DFT results

At the PBEsol level, strontium titanium lead oxide (Sr2TiPbO6) (#225) shows a G_Hill of 73.62 GPa, an E_Hill of 190.3 GPa, an elastic stiffness c11 of 285.1 GPa, an elastic stiffness c12 of 86.48 GPa and an elastic stiffness c44 of 60.17 GPa.
At the rVV10 level, Te (P3121) (remark: doubtful) shows an E − E(C2/m) of -40.72 meV/atom.
According to r2SCAN, alpha-Sn has a volume of 35.4 Å³/atom. In experiments on it, the volume is 34.19 Å³/atom (diffraction).
According to LDA, Pb4SSe2Te (R3m) (remark: doubtful) has an electron effective mass of 0.12 mₑ.
According to PBEsol, hafnium titanium germanide (HfTiGe2) (#38) has a volume of 16.9 Å³/atom.
At the PBE level, gallium yttrium nitride (Ga3YN4) (#8) (remark: without LO-TO splitting) shows a highest optical phonon frequency at Γ of 665 cm-1.
According to LDA, gallium aluminum arsenide (Ga2AlAs3) (#156) has a volume of 22.2 Å³/atom.
According to PBEsol, A15 Nb3Pt (#223) (P = 6 GPa) has a density of states within about 0.2 eV of the Fermi energy of 1.169 states/eV per atom.
According to MACE-MPA-0 (machine-learned potential), PtNiGeSi (P21/m) (+1% uniaxial strain along [100]) has an E(ε) − E(0) of 0.615 meV/atom and an axial stress under uniaxial loading (tensile positive) of 1.333 GPa.
At the r2SCAN+rVV10 level, MoO3 (Cmcm) (at 4 GPa) shows a volume of 11.5 Å³/atom. In experiments on MoO3 (Pnma) at ambient pressure, the volume is 12.68 Å³/atom (293 K, diffraction).
At the PBEsol level, zirconium tungsten sulfide (ZrWS4) (#187) (biaxially strained by +2% in the (0001) plane, cell otherwise fixed) (remark: doubtful: the average over energy may be far from the value at the Fermi level itself, and can even change the other way) shows a density of states within about 0.2 eV of the Fermi energy of 0.198 states/eV per atom.
According to r2SCAN, AgNiAu2 (Pmm2) (at 16 GPa) has a volume of 14.6 Å³/atom.